Computed values

Al$_7$N$_2$P$_5$ (I-4m2) by PET-OMat-S (machine-learned potential) -> elastic constant C$_{44}$ 69.49 GPa, VRH Poisson's ratio 0.263, Vickers hardness H$_V$ from an empirical formula 8.520 GPa, longitudinal acoustic velocity (polycrystalline average) 8.297 km/s, shear sound speed (polycrystalline) 4.704 km/s, Debye temperature derived from elastic moduli 602.2 K
Li$_4$Zn$_3$ (I4/mmm) by PBEsol -> mean atomic volume 15.1 Å3/atom
Zr2Pt2GaBi (I-42d) by HSE06 -> a-axis lattice constant 6.338 Å, c 12.63 Å, crystal density 11.14 g cm⁻³, ⟨d$_{NN}$⟩ 2.680 Å, minimum distance from Zr to its nearest neighbors 2.649 Å, longest center-to-vertex distance in the Zr coordination polyhedron 3.234 Å
Bi$_2$O$_2$ClBr, 2D sheet by r²SCAN -> a-axis lattice constant 3.892 Å, ⟨d$_{NN}$⟩ 2.591 Å, vertical height h between the lowest and highest atoms 5.518 Å, minimum distance from Bi to its nearest neighbors 2.320 Å, longest center-to-vertex distance in the Bi coordination polyhedron 2.320 Å
AuIn2 (Pnma), +2% biaxial strain in the (010) plane, other dimensions held by SOGGA11 -> density of states within about 0.4 eV of the Fermi energy 0.394 states/eV per atom
O10SSeSn2 (C2, No. 5), external pressure of 4.5 GPa by HSE06 -> calculated minimum direct energy gap 4.545 eV
Mg$_3$Pd$_4$Hg$_2$ (P-3m1) by LDA (remark: doubtful: it includes the strain energy of another functional's geometry) -> ΔE$_f$ -0.60 eV/atom
ZnS (P63mc), +2.25% uniaxial strain along [1-100] by r²SCAN -> mean transverse normal strain -0.642 %
ZnIn2SnSb4 (Fmm2) by r²SCAN -> a-axis lattice constant 9.101 Å, unit-cell edge length b 9.107 Å, c 12.89 Å, crystal density 5.598 g cm⁻³, ⟨d$_{NN}$⟩ 2.726 Å
SiCl$_3$At (Pmn2$_1$), in the SiBr$_3$At lattice by HSE06+D3 (remark: doubtful) -> hole effective mass m$_h$* harmonically averaged over directions 4.921 m_0
V$_2$Se$_3$SH$_2$ (Cm) by rev-vdW-DF2 (remark: doubtful) -> conduction-band effective mass 0.87 m_0
xenon (Fmmm) by r²SCAN+rVV10 -> calculated bandgap 6.64 eV; vs observed: Xe (solid): band gap = 9.3 eV (direct)
MnRu$_2$In$_3$ (P4/mmm) by PBEsol -> bulk modulus B$_0$ 145 GPa
CoFe (R-3m) by MACE-MPA-0 (machine-learned potential) -> mean atomic volume 11.6 Å3/atom; vs observed: CoFe (Pm-3m): volume = 11.66 Å³/atom (diffraction)
RhPtAl$_2$ (P4/mmm) by PET-OMat-S (machine-learned potential) -> elastic constant C$_{44}$ 87.23 GPa, VRH Poisson's ratio 0.316, longitudinal acoustic velocity (polycrystalline average) 5.298 km/s, shear sound speed (polycrystalline) 2.751 km/s, Debye temperature derived from elastic moduli 379.3 K
cubic Mn$_3$Ga (Fm-3m) by PBEsol -> a-axis lattice constant 5.725 Å, crystal density 8.304 g cm⁻³, ⟨d$_{NN}$⟩ 2.479 Å, minimum distance from Ga to its nearest neighbors 2.479 Å, longest center-to-vertex distance in the Ga coordination polyhedron 2.479 Å; vs observed: Mn3Ga (D0_3, Fm-3m): a = 5.91 Å (cubic, out-of-plane parameter, film on V (001)); Mn3Ga (tetragonal, I4/mmm): density = 7184 kg/m³ (300 K, from X-ray cell)
gadolinium cuprate (I4/mmm), under uniaxial strain of -2.4% in the [100] direction by PBEsol -> density of states within about 0.2 eV of the Fermi energy 0.111 states/eV per atom, spin polarization near the Fermi level 11.46 %, largest atomic spin magnetic moment 6.772 Bohr magnetons, strain energy per atom 4.766 meV per atom, uniaxial stress σ (positive in tension) -5.004 GPa
PdCo$_2$PtGe$_2$ (Amm2), at 3 gigapascals by PBEsol -> mean atomic volume 13.2 Å3/atom
MnBeZn2S4 (I-42m) by r²SCAN -> crystal density 3.592 g cm⁻³, ⟨d$_{NN}$⟩ 2.215 Å, a-axis lattice constant 5.351 Å, c 10.43 Å, ⟨d$_{NN}$⟩ (Mn site, 4-fold coordination) 2.412 Å
MgBeSnPbP$_4$ (Aem2) by SG4 -> ΔE relative to the I-4 configuration 18.25 meV per atom
C5H5ClIN (P21/m), -1.5% uniaxial strain along [001] by MACE-MPA-0+D3(BJ) (machine-learned potential) (remark: doubtful: it relaxed to a cell whose proportions differ from the given one's by over 8%) -> mean atomic volume 14.6 Å3/atom; vs observed: unstrained C5H5ClIN (P21/m): volume = 14.63 Å³/atom (295 K, diffraction)
Mn2NbW (P4/mmm, No. 123), P4/mmm site ordering, fraction of unlike pairs = 67% by HSE06 (remark: doubtful: it includes the strain energy of another functional's geometry) -> ΔE$_f$ 0.72 eV/atom
Y2Al3Si2 (C2/m), -3.6% biaxial strain in the (100) plane by r²SCAN -> longest center-to-vertex distance in the Si coordination polyhedron 2.978 Å, perpendicular strain ε$_⊥$ along the (100) normal 1.915 %
trüstedtite (trinickel tetraselenide), (001)-plane biaxial strain: +0.5% by r²SCAN -> mean atomic volume 17.5 Å3/atom; vs observed: unstrained Ni3Se4 (C2/m): volume = 16.79 Å³/atom (diffraction)
Mg2IrZnO6 (R3, rhombohedral) by MACE-MPA-0 (machine-learned potential) -> G$_{Hill}$ 34.76 GPa, E$_{Hill}$ 94.79 GPa, elastic constant C$_{11}$ 195.4 GPa, elastic constant C$_{12}$ 100.1 GPa, elastic constant C$_{13}$ 74.87 GPa, elastic constant C$_{33}$ 161.2 GPa
TaCu6Al5 (Cmmm), +2.4% biaxial strain in the (001) plane by PET-OMAD-S (machine-learned potential) -> strain energy per atom 5.192 meV per atom, average of the two in-plane principal stresses (tension taken as positive) 2.644 GPa
GaAl$_5$P$_4$As$_2$ (Cm), (001) biaxial strain, ε$_∥$ = +2%, ε$_⊥$ = 0 by HSE06@PBE -> calculated minimum direct energy gap 2.170 eV
CsRb$_2$CdF$_5$ (Immm), (100)-plane biaxial strain: -0.75% by r²SCAN -> calculated bandgap 5.08 eV
C$_4$H$_6$N$_4$O$_3$Se$_2$ (P-1), (100)-plane biaxial strain: -0.8% by HSE06+D3(BJ) -> calculated bandgap 4.24 eV
Y2OsPt3Si4 (P-4m2) by r²SCAN -> elastic constant C$_{33}$ 267.6 GPa, elastic constant C$_{44}$ 79.36 GPa, VRH Poisson's ratio 0.307, longitudinal acoustic velocity (polycrystalline average) 5.230 km/s, shear sound speed (polycrystalline) 2.761 km/s, Debye temperature derived from elastic moduli 358.1 K
vanadium digermanide (P6$_2$22) by HSE06 -> density of states within about 0.2 eV of the Fermi energy 0.434 states/eV per atom
Co$_2$Pt$_2$Ni$_3$ (C2/m) by r²SCAN -> density of states within about 0.2 eV of the Fermi energy 0.810 states/eV per atom, spin polarization near the Fermi level -65.51 %, G$_{Hill}$ 94.00 GPa, E$_{Hill}$ 247.2 GPa, largest atomic spin magnetic moment 2.088 Bohr magnetons, VRH Poisson's ratio 0.315